DFT results

r²SCAN+D3(BJ) run on P4Se2S3 (space group C2/c) finished: ΔEf = -0.1 eV per atom
r2SCAN run on La6CoSn2 (space group P-62m) finished: ΔEf = -0.5 eV per atom
PET-OMat-S (machine-learned potential) run on Sc4AgNi2Zn (space group R-3m) finished: ΔEf = -0.4 eV per atom
r2SCAN run on SrPbO3 (space group R-3c) finished: ΔEf = -1.9 eV per atom [expt.: SrPbO3 (Pnma): formation enthalpy -949.4 kJ/mol (powder, 298.15 K, isoperibol solution calorimetry in 6M HCl)]
PET-OMat-S (machine-learned potential) run on CaNi2Ga (space group P63/mmc) finished: ΔEf = -0.4 eV per atom
TM run on HfAuAg (space group I4mm) finished: ΔEf = -0.3 eV per atom
PBEsol run on CsRbCa2As2 (space group P4mm) finished: ΔEf = -0.9 eV per atom
vdW-DF2 run on TaSn2PtS8 (space group P2/m) (remark: doubtful: it includes the strain energy of another functional's geometry) finished: ΔEf = -0.5 eV per atom
HSE06 run on TiMoWO9 (space group P4mm) finished: ΔEf = -1.8 eV per atom
HSE06 run on MgHg2Se3 (space group Cc) finished: ΔEf = -0.7 eV per atom
PBEsol run on MgTiCuGa (space group Pmmm) finished: ΔEf = -0.2 eV per atom
optB88-vdW run on Hf3Pt2PdAl3 (space group P-62m) finished: ΔEf = -1.0 eV per atom
PET-OMat-S (machine-learned potential) run on ScGe3 (space group P63/mmc) finished: ΔEf = -0.3 eV per atom
r2SCAN run on Cs3LiPd2H4 (space group Amm2) finished: ΔEf = -0.2 eV per atom
PBEsol run on Re3MoS4Te4 (space group R3m) finished: ΔEf = -0.5 eV per atom
r2SCAN run on La3SnN2 (space group I4/mmm) finished: ΔEf = -1.3 eV per atom
LDA run on PtCu (space group Pmmn) (remark: doubtful: it includes the strain energy of another functional's geometry) finished: ΔEf = -0.1 eV per atom
BEEF-vdW run on LuTe (space group P63/mmc) (remark: doubtful: it includes the strain energy of another functional's geometry) finished: ΔEf = -1.0 eV per atom
LDA run on PdPtSi2 (space group P4mm) finished: ΔEf = -0.6 eV per atom
PBEsol run on Zn2Co2CuO5 (space group Amm2) finished: ΔEf = -0.8 eV per atom
PBEsol run on Pt5Ni4 (space group C2/m) finished: ΔEf = -0.1 eV per atom
r2SCAN run on InBi2Se4 (space group R-3m) (remark: doubtful: it includes the strain energy of another functional's geometry) finished: ΔEf = -0.4 eV per atom
WC run on Pb3CdS4 (space group Pmm2) (remark: doubtful: it includes the strain energy of another functional's geometry) finished: ΔEf = -0.5 eV per atom
SCAN+rVV10 run on SnGe3S2Te2 (space group R-3m) (remark: doubtful: it includes the strain energy of another functional's geometry) finished: ΔEf = -0.2 eV per atom